Computed values

hexagonal Li3P (P63/mmc), +3% biaxial strain in the (0001) plane by HSE03 → calculated energy band gap 1.3 eV
tetragonal Zr2TiHfO8 (I-42m), +2.25% biaxial strain in the (001) plane by B3LYP → calculated energy band gap 5.2 eV
cubic STO by DFT (PBEsol) → calculated energy band gap 1.9 eV [observed: band gap 3.3 eV (perovskite)]
rock salt molybdenum monocarbide, at 10 GPa by DFT (PBE) → calculated energy band gap 0.0 eV [observed: MoC (NaCl type, Fm-3m) at ambient pressure: band gap 0 eV (a metal, no gap)]
orthorhombic Mo2W (Fmmm), +1.5% biaxial strain in the (001) plane by DFT (LDA) → calculated energy band gap 0.0 eV
trigonal Al2GaSb3 (P3m1), +2.4% uniaxial strain along [0001] by DFT (LDA) → calculated energy band gap 0.2 eV
KAgBr2 (P-3m1), +1.5% biaxial strain in the (0001) plane by GW (G₀W₀@PBE) → calculated energy band gap 3.9 eV
CuLiBr2, two-dimensional crystal by HSE06+D3(BJ) → calculated energy band gap 4.1 eV
tetragonal VTaS8 (P422) by MS2 → calculated energy band gap 0.0 eV
monoclinic Rb6ClBr5 (C2/m) by HSE06@PBE → calculated energy band gap 5.3 eV
rhombohedral SnGe2Sb2S6 (R3m) by r²SCAN+rVV10 → calculated energy band gap 0.0 eV
hexagonal AlGa2N3 (P63mc) by HSE06@PBE → calculated energy band gap 3.8 eV [observed: AlGa2N3 (alloy, P63mc): band gap 4.09 eV (film, photoluminescence peak)]